Simulation summary

r2SCAN meta-GGA run on radium strontium bromide (RaSrBr₄) [#166] finished: calculated bandgap energy = 4.7 eV
HSE06 hybrid DFT run on famatinite Cu₃SbS₄ (remark: doubtful) finished: calculated bandgap energy = 0.5 eV; vs expt.: band gap 0.9 eV (tetragonal famatinite, ceramic, 300 K, diffuse reflectance)
HISS run on Ti-W-Pt-Al compound TiWPtAl₅ [#25] finished: calculated bandgap energy = 0.0 eV
PBEsol0 run on YHCl2 [P63/mmc] finished: calculated bandgap energy = 5.9 eV
DFT-LDA run on Hf-Pt-Cu compound HfPt₂Cu [#123] finished: calculated bandgap energy = 0.0 eV
HSE12s+SOC run on BaPtZnIn [R3m], +0.75% uniaxial strain along [0001] finished: calculated bandgap energy = 0.0 eV
DFT (PBEsol) run on yttrium indium aluminum nitride (Y₂In₂AlN₅) [#166] finished: calculated bandgap energy = 1.4 eV
HISS run on Ga₅N₂As₃ [#160], at the lattice parameters of Ga₅N₂P₃ finished: calculated bandgap energy = 0.0 eV
r2SCAN+SOC run on BaSrCa2Zn [P4/mmm] finished: calculated bandgap energy = 0.0 eV
HSE06 hybrid DFT run on strontium zinc oxide (SrZnO₂) [#166], at 6 GPa finished: calculated bandgap energy = 4.0 eV; vs expt.: SrZnO2 (Pnma): band gap 3.95 eV (nanostructure, optical absorption edge)
HSE12s run on CuGaTeS [#9] finished: calculated bandgap energy = 1.9 eV
HSE06 hybrid DFT run on Si₆CGe₅ [#5] finished: calculated bandgap energy = 0.7 eV
r2SCAN+SOC run on In₄BP₅ [#160] finished: calculated bandgap energy = 0.0 eV
vdW-DF3-opt1 run on BiInSb₂S₆ [#8], at 8 GPa finished: calculated bandgap energy = 0.4 eV
SG4 run on In₂Ga₂NAs₃ [#8] finished: calculated bandgap energy = 0.0 eV
HSE06 hybrid DFT run on La-Ag-Mg compound La₂AgMg [#38], at the lattice parameters of Sr₂AgMg finished: calculated bandgap energy = 0.0 eV
HSE06 hybrid DFT run on In2Te5 [I4/m] finished: calculated bandgap energy = 1.7 eV
HSE06 hybrid DFT run on NbFe2In [Fm-3m], +2% biaxial strain in the (110) plane, other dimensions held finished: calculated bandgap energy = 1.3 eV
r2SCANh run on Pb2SSe [R-3m] finished: calculated bandgap energy = 1.0 eV; vs expt.: PbS0.5Se0.5 (alloy, Fm-3m): band gap 0.33 eV (300 K)
DD-RSH-CAM run on rubidium scandium oxide (RbScO₂) [#129], at 3 GPa finished: calculated bandgap energy = 7.1 eV
r2SCAN+SOC run on Hf-In compound Hf₅In [#123], at the lattice parameters of Nb₅In finished: calculated bandgap energy = 0.0 eV
r2SCAN+rVV10 run on calcium lead bromide (Ca₂PbBr₆) [#12] finished: calculated bandgap energy = 3.8 eV
HISS run on titanium selenide (Ti₂Se) [#194] finished: calculated bandgap energy = 0.0 eV
DFT-LDA run on Ca-Cu-In compound CaCu₂In [#51] finished: calculated bandgap energy = 0.0 eV